Computed values

Measurements on SrTiO3 (perovskite, Pm-3m) find a band gap of 3.25 eV (ellipsometry). Within HSE06, strontium titanium trioxide in R-3c is found to have a calculated band gap of 3.40 eV. Within r2SCAN, potassium iodate in Pna21 is found to have an electronic contribution to the dielectric constant from r2SCAN of 3.25. Within r2SCAN, NaAl(CO3)2 in R-3 is found to have a frequency of the strongest IR mode between 770 and 1250 cm⁻¹ of 862 cm^-1, a strength of the most intense infrared absorption line from 770 to 1250 cm⁻¹, normalised to the whole-spectrum total of 3 %, an IIR of the most intense line in the range 770–1250 cm⁻¹ of 207 km/mol per formula unit and a volume-normalised total infrared band strength in the range 770–1250 cm⁻¹ of 2.35 km/mol per Å³. K4H2Cl in R-3m was studied in r2SCAN+rVV10, where its theoretical density equals 1.49 g/cc, its energy above the convex hull of competing phases equals 43 meV per atom, its crystal binding energy relative to isolated atoms equals 2.17 eV atom⁻¹ and its density of states at the Fermi level equals 0.12 per eV per atom. Within at 0 K, LDA, rhombohedral barium metatitanate in R3m is found to have a maximum clamped Pockels coefficient r^S of 51.40 pm/V, a largest n³r at constant strain of 789.9 pm/V and a maximum clamped EO figure of merit n³r/εr (εr in the field direction) of 11.80 pm/V. YBi3O2S4 in P4mm was studied in HSE06, where its calculated lowest direct bandgap equals 1.01 eV. LiNi2Al4 intermetallic in I41/amd was studied in r2SCAN, where its calculated band gap equals 0.00 eV. tetragonal tungsten silicide was studied in phonons alone in r2SCAN, at 300 K, where its electron MFP at 300 K from r²SCAN equals 51.4 nm. Within r2SCAN, GaRhO3 in R-3 is found to have a theoretical density of 7.19 g/cc and a crystal binding energy relative to isolated atoms of 4.79 eV atom⁻¹. Within r2SCAN, BaZnSn3 in I4mm is found to have a mean atomic volume of 28.7 Å³ per atom. cubic K2Sn2O3 was studied in r2SCAN+rVV10, where its ΔEf equals -1.64 eV atom⁻¹. Y3Tc2Ge3 in Cmcm was studied in PBEsol, where its minimum plasma energy ħω_p over all directions equals 1.45 eV, its ωp (maximum over directions) equals 3.42 eV, its r.m.s. velocity on the Fermi surface equals 2.44 10⁵ m/s, its ρλ product equals 20.5 10⁻¹⁶ Ω m², its resistivity–mean free path product along the most favorable axis equals 11.6 10⁻¹⁶ Ω m² and its resistivity scaling figure of merit ρ0 × λ (worst axis) equals 57.0 10⁻¹⁶ Ω m². As measured, GaSe (hexagonal layered, P-6m2) has a band gap of 2.01 eV (300 K, photoluminescence). Within HSE06, gallium monoselenide in C2/m is found to have a calculated band gap of 1.91 eV. AgPt(CN)3 in Cc was studied in r2SCAN, where its magnetic moment equals 0.00 μ_B/atom. Within r2SCAN, NaAlTe2 in I4/mcm is found to have a theoretical density of 4.31 g/cc, an energy above the convex hull of competing phases of 12 meV per atom and a crystal binding energy relative to isolated atoms of 3.13 eV atom⁻¹. Bi2ICl in C2/m (temperature: 600, bands: hse06, doping: 20) was studied in Boltzmann transport at a constant relaxation time (r2SCAN's bands fitted to HSE06's, with spin-orbit coupling), where its CRTA Seebeck coefficient α at an n-type carrier density of 10²⁰ cm⁻³ and 600 K equals -101 uV/K, its transport effective mass of electrons for n = 10²⁰ cm⁻³ at 600 K equals 0.36 mₑ, its complexity factor Nv*K* at an electron doping level of 10²⁰ cm⁻³ and T = 600 K equals 1.2, its (S²σ)_max for electron doping (CRTA, τ = 10 fs, T = 600 K) equals 8.5 μW/(cm K²), its best-axis power factor S²σ at optimal electron doping at 600 K for a relaxation time of 10 fs equals 22.0 μW/(cm K²) and its n-type power factor anisotropy at 600 K (best-axis peak over worst-axis value at the same doping) equals 14.9.